DFT results

purple plague (AuAl2) (Fm-3m) (-0.75% uniaxial strain along [001]) was studied in PET-OMat-S (machine-learned potential), where its lowest optical phonon at the zone centre (negative if imaginary) equals 200.6 cm⁻¹.
Within SevenNet-l3i5 (machine-learned potential), AlNO4 (P63mc) is found to have a volume of 15 Å³/atom.
Measurements on Pt (Fm-3m) find a = 3.92 Å (fcc) and a density of 21.4 g/cm³ (cubic). Within DFT (PBEsol), Pt (Fm-3m) is found to have a lattice constant a of 3.917 Å, a density of 21.57 g/cm³, a mean distance to the nearest neighbour of 2.769 Å and a shortest distance from Pt to another atom of 2.769 Å.
Within PET-OMat-S (machine-learned potential), PtPd₃Si₄ (Pm, monoclinic) (remark: without LO-TO splitting) is found to have a highest zone-center phonon of 378 cm-1.
Within HSE06@PBE, Al₇P₃As₄ (C2, monoclinic) (+2% biaxial strain in the (001) plane) is found to have a calculated smallest direct gap of 2.343 eV.
Within rigid-ion Morse (force field), Sc₂O₃ (R3̄, rhombohedral) is found to have an energy relative to the Pna21 structure of 20.71 meV/atom.
Sn₂Si₃C₄Ge (R3m, rhombohedral) (at 6 GPa) was studied in rev-vdW-DF2, where its change in volume equals -5.901 %.
Within r2SCAN meta-GGA, PbTiN₂ (R3̄m, rhombohedral) (at 15 GPa) is found to have a density of states within about 0.2 eV of the Fermi level of 0.115 states/eV per atom.
InGaAsSb (R3m, rhombohedral) was studied in PET-OMat-S (machine-learned potential), where its volume equals 30 Å³/atom.
Within optB88-vdW, W₂Mo₂S₃Se₅ (Cm, monoclinic) (+2% biaxial strain in the (100) plane, other dimensions held) is found to have an electron effective mass of 0.56 m_e.
Within DFT-LDA, ZrS₂ (Fm3̄m, cubic) is found to have a mean Fermi velocity of 3.621 10⁵ m/s.
Rb₆NiHgBi₄ (Pmmn, orthorhombic) was studied in DFT (PBE), where its largest spin moment on one atom equals 0.000 μB.
Within GFN1-xTB (tight binding), Ge₇SiC₈ (P3m1, trigonal) (-1.6% biaxial strain in the (0001) plane) is found to have a density of states within about 0.4 eV of the Fermi level of 0.199 states/eV per atom, an energy relative to the unstrained cell of 6.552 meV/atom and a mean in-plane stress, positive in tension of -5.139 GPa.
Bi₂STe₂ (R3m, rhombohedral) was studied in PBEsol+D3(BJ), where its electron effective mass equals 0.13 m_e.
V₃CrO₈ (C2/m, monoclinic) was studied in PET-OMat-S (machine-learned potential), where its bulk modulus equals 207 GPa.
Within DFT (PBE), Co5AgCu2 (Pm) (+1.6% biaxial strain in the (100) plane, other dimensions held) is found to have a mean distance to the nearest neighbour of 2.502 Å, a shortest distance from Ag to its first shell of neighbours of 2.570 Å and a longest distance from Ag to its first shell of neighbours of 2.668 Å.
SnSi4C5 (P3m1) was studied in DFT (PBEsol), where its formation energy equals 0.0 eV/atom.
Within DFT (PBEsol), α-cristobalite SiO₂ (P4₁2₁2, tetragonal) is found to have an energy relative to the anatase structure of -126.6 meV/atom.
Within DFT (PBE), an atomically thin sheet of ZrSSe (remark: doubtful) is found to have an electron affinity of 5.6 eV.
Within DFT (PBEsol), Sc₂GaAlO₆ (P6̄m2, hexagonal) (-3.6% biaxial strain in the (0001) plane, other dimensions held) is found to have an electron effective mass of 0.60 m_e.
WSiC₂ (P3m1, trigonal) (at 16 GPa) was studied in DFT (PBEsol), where its change in volume equals -5.764 %.
Within MACE-MPA-0 (machine-learned potential), Mg₆SeTe₅ (P3m1, trigonal) is found to have a formation energy of -0.9 eV/atom.
Cs2AgInCl6 double perovskite (Fm-3m) was studied in PBE0@PBE, where its calculated smallest direct gap equals 3.160 eV.
Within SevenNet-l3i5+D3(BJ) (machine-learned potential), InAlO₃ (R3m, rhombohedral) is found to have a volume of 11 Å³/atom.